- VNiB (Pnma): DFT-r2SCAN formation energy -0.58 eV per atom
- SrAgSb (P63/mmc): DFT-r2SCAN volume 28.6 Å³ per atom; vs observed: volume = 27.93 Å³/atom (diffraction)
- Ti2CrC3 (P-3m1): DFT-r2SCAN density 5.28 g/cm³, energy above competing phases 48 meV/atom, cohesive energy 6.56 eV/atom, states at Fermi level 0.25 per eV per atom
- LaTh2O4N (Imm2): DFT-r2SCAN formation energy -3.48 eV per atom
- Ti3P (I-4): DFT-r2SCAN volume 15.3 Å³ per atom
- LiMn2Cr2O8 (Imm2): DFT-r2SCAN density 4.29 g/cm³, energy above competing phases 69 meV/atom, cohesive energy 5.05 eV/atom
- Ba2SnBr3Cl3 (Pnma): HSEsol calculated band gap 4.44 eV
- EuRh2Si2 (I4/mmm): DFT-r2SCAN bulk modulus 122 GPa
- LaNi2GaSi (I4mm): DFT-r2SCAN calculated band gap 0.00 eV
- Ba2CuO3 (Immm): DFT-r2SCAN volume 17.0 Å³ per atom
- RbFePdF6 (P4/nmm): r2SCAN linear response, Monte Carlo Curie temperature by linear response 542 K
- Mg(CO2)(SO4) (Imm2): DFT-r2SCAN formation energy -1.80 eV per atom
- Be3O(CN2)2 (I-4m2): DFT-r2SCAN magnetic moment 0.00 μB per atom
- BeCo2O4 (Fd-3m): r2SCAN+U shear modulus 148 GPa, Young's modulus 371 GPa
- Bi3CrO6 (Pc): a learned potential, on a structure that the potential relaxed and DFT didn't volume by a learned potential, on a structure that it relaxed and DFT didn't 15.05 Å³ per atom, formation energy by a learned potential, on a structure that it relaxed and DFT didn't -1.414 eV per atom, energy above rivals by a learned potential, on a structure that it relaxed and DFT didn't 53 meV per atom
- CaMgZr2N4 (R-3m): DFT-HSE06 calculated least direct gap 2.58 eV
- K3InBr4 (I4/mmm): r2SCAN+rVV10 volume 35.0 Å³ per atom
- CsRb4F5 (C2/m): G0W0 with spin-orbit coupling calculated band gap 9.48 eV
- La3Rh2Si3 (Cmcm), non-spin-polarized: DFT-r2SCAN formation energy -0.90 eV per atom
- MgP4 (P2_1/c): HSEsol magnetic moment 0.00 μB per atom
- TiTa4As3P2 (P6_3/mmc), non-spin-polarized: DFT-r2SCAN volume 16.7 Å³ per atom
- CaRh2Zn3 (P6/mmm): DFT-r2SCAN calculated band gap 0.00 eV
- K2Sc2GeS5 (R3m): DFT-HSE06 calculated least direct gap 2.69 eV
- ZnHfTeO6 (P321): r2SCANh calculated band gap 4.39 eV